{"formula": "tetragonal Hg1 Mg1 Te4 Zn2", "sg": "P-4m2", "xc": "MACE-MPA-0 (machine-learned potential)", "volume [Å³ per atom]": 33}
{"formula": "rhombohedral Ge3 Si7", "sg": "R3m", "xc": "PBEsol", "volume [Å³ per atom]": 21}
{"formula": "rhombohedral Cd2 S1 Se1", "sg": "R3m", "xc": "PET-OMat-S (machine-learned potential)", "volume [Å³ per atom]": 28}
{"formula": "tetragonal Ge1 S4 Sb2", "sg": "I-4m2", "xc": "MACE-MPA-0 (machine-learned potential)", "volume [Å³ per atom]": 23}
{"formula": "tetragonal Al2 Bi1 O6 Sc1", "sg": "I-42m", "xc": "LDA", "volume [Å³ per atom]": 10}
{"formula": "hexagonal B1 Li6 Si2", "sg": "P-62m", "xc": "PBE", "volume [Å³ per atom]": 13}
{"formula": "rock-salt SiC", "sg": "Fm-3m", "case": "+2% biaxial strain in the (001) plane", "xc": "PET-OMat-S (machine-learned potential)", "volume [Å³ per atom]": 9, "experiment": "unstrained SiC (R3m): volume 10.33 Å³/atom (diffraction)"}
{"formula": "Ta3Nb2C5", "sg": "R-3m", "case": "+1% biaxial strain in the (0001) plane", "xc": "PBEsol", "volume [Å³ per atom]": 11}
{"formula": "trigonal Au1 Cl3 Cu2", "sg": "P-3m1", "xc": "PET-OMAD-S (machine-learned potential)", "volume [Å³ per atom]": 17}
{"formula": "rhombohedral Bi2 Fe1 O6 Sc1", "sg": "R3", "xc": "PET-OMat-S (machine-learned potential)", "volume [Å³ per atom]": 13}
{"formula": "orthorhombic Ga3 N4 Y1", "sg": "Pmmm", "xc": "PBEsol", "volume [Å³ per atom]": 11}
{"formula": "rhombohedral Mg1 O3 Sn1", "sg": "R32", "case": "at 5 GPa", "xc": "r²SCAN+D3(BJ)-ATM+SOC", "volume [Å³ per atom]": 11}
{"formula": "rhombohedral Sn1 Te2 Zn1", "sg": "R3m", "xc": "rev-vdW-DF2", "volume [Å³ per atom]": 33}
{"formula": "PbGe7", "sg": "Amm2", "xc": "PBE", "volume [Å³ per atom]": 26}
{"formula": "orthorhombic Cu3 F12 Mn2 Zn1", "sg": "Cmmm", "xc": "PBE+U", "volume [Å³ per atom]": 13}
{"formula": "Ge2Sb2Te5", "sg": "Cm", "xc": "r2SCAN", "volume [Å³ per atom]": 32}
{"formula": "rhombohedral Ag3 B1 O3", "sg": "R-3c", "case": "+0.75% biaxial strain in the (0001) plane", "xc": "PET-OMAD-S (machine-learned potential)", "remark": "doubtful: it relaxed to a cell whose proportions differ from the given one's by over 8%", "volume [Å³ per atom]": 13, "experiment": "unstrained Ag3 B1 O3 (R-3c): volume 13.59 Å³/atom (diffraction)"}
{"formula": "rhombohedral C2 Ge1 In4", "sg": "R3m", "case": "at 2 GPa", "xc": "rev-vdW-DF2", "volume [Å³ per atom]": 20}
{"formula": "tetragonal Ca2 Cu1 Fe1 O4", "sg": "P4/mmm", "case": "+1.2% biaxial strain in the (001) plane", "xc": "rigid-ion Morse (force field)", "remark": "doubtful: it relaxed to a cell whose proportions differ from the given one's by over 8%", "volume [Å³ per atom]": 11}
{"formula": "BaAl2ZrO6", "sg": "P4/mmm", "xc": "WC", "volume [Å³ per atom]": 10}
{"formula": "monoclinic Mo1 Si8 V1 W2", "sg": "P2/m", "xc": "PBE", "volume [Å³ per atom]": 13}
{"formula": "orthorhombic Cr1 O6 Rb1 V1", "sg": "Imma", "xc": "LDA", "volume [Å³ per atom]": 13}
{"formula": "hexagonal Cr2 Cs1 F9 Rb2", "sg": "P63/mmc", "xc": "PBE+U", "volume [Å³ per atom]": 18}
{"formula": "NbRuCo", "sg": "Imma", "case": "+2% biaxial strain in the (100) plane", "xc": "PBEsol", "volume [Å³ per atom]": 14}